First-principles data

Mn$_4$FePt$_5$ [P4/mmm, #123] was studied in DFT-r2SCAN, where its volume per atom equals 14.6 Å³/atom.
U$_8$C$_7$As$_4$ [P2/m, #10] was studied in DFT-r2SCAN, where its volume per atom equals 18.1 Å³/atom.
Ni7B8 [Immm] was studied in DFT-PBE, where its volume per atom equals 8.0 Å³/atom.
InGeTe$_3$ [R$\bar{3}$, #148] was studied in r2SCAN+rVV10, where its volume per atom equals 31.9 Å³/atom.
Within DFT-r2SCAN, Co2PdPt [P4/mmm] is found to have a volume per atom of 13.3 Å³/atom.
Within DFT-r2SCAN, Sr2Sb2O2S3 [P-1] is found to have a volume per atom of 22.6 Å³/atom.
Within r2SCAN+rVV10, Ba$_5$Ga$_4$Se$_{10}$ [Fmm2, #42] is found to have a volume per atom of 28.3 Å³/atom.
Within DFT-r2SCAN, Rb$_3$FeO$_3$ [C2/m, #12] is found to have a volume per atom of 20.0 Å³/atom.
Na2PdF4 [P21/c] was studied in DFT-r2SCAN, where its volume per atom equals 13.4 Å³/atom.
Within DFT-r2SCAN, MnNi6AlH [P4mm] is found to have a volume per atom of 10.1 Å³/atom.
LiCa$_4$B$_3$N$_6$ [Im$\bar{3}$m, #229] was studied in DFT-r2SCAN, where its volume per atom equals 12.7 Å³/atom. When LiCa4B3N6 (Im-3m) is measured, the volume is 12.86 Å³/atom (diffraction).
Within DFT-r2SCAN, GdPt2Ge2 [P21/c] is found to have a volume per atom of 18.6 Å³/atom.
Within r2SCAN+rVV10, monoclinic barium copper uranium selenide Ba₂Cu₂USe₅ [C2/m, no. 12] is found to have a volume per atom of 25.8 Å³/atom.
Within DFT-r2SCAN, Ta$_4$Si$_3$ [P6/mmm, #191] is found to have a volume per atom of 15.2 Å³/atom.
Within r2SCAN+rVV10, CsK$_2$YCl$_6$ [Fm$\bar{3}$m, #225] is found to have a volume per atom of 39.0 Å³/atom.
Within r2SCAN+rVV10, Al$_2$O$_2$ClF [P2$_1$/m, #11] is found to have a volume per atom of 12.9 Å³/atom.
Within DFT-r2SCAN, Mn$_3$FeSi [P2$_1$3, #198] is found to have a volume per atom of 12.9 Å³/atom.
Within DFT-HSE06, silver bismuth sulfide [R$\bar{3}$m, #166] is found to have a volume per atom of 22.4 Å³/atom. Experimentally, AgBiS2 (P-3m1) has a volume of 22.79 Å³/atom (diffraction).
Y$_4$Co$_3$Al$_5$ [P$\bar{6}$m2, #187] was studied in DFT-r2SCAN, where its volume per atom equals 18.6 Å³/atom.
Within DFT-r2SCAN, CsLuCdTe$_3$ [Cmcm, #63] is found to have a volume per atom of 37.5 Å³/atom. In the lab, it shows a volume of 36.40 Å³/atom (293 K, diffraction).
Within r2SCANh, Lu$_2$MgTiO$_6$ [Cm, #8] is found to have a volume per atom of 12.1 Å³/atom.
BeIn$_2$Te$_4$ [I$\bar{4}$, #82] was studied in DFT-r2SCAN, where its volume per atom equals 32.4 Å³/atom.
Ti$_3$VMo$_3$ [P2/m, #10] (spin-unpolarized) was studied in r2SCAN+rVV10, where its volume per atom equals 15.5 Å³/atom.
Within DFT-r2SCAN, IrGe$_3$P$_3$ [Cm, #8] is found to have a volume per atom of 17.9 Å³/atom.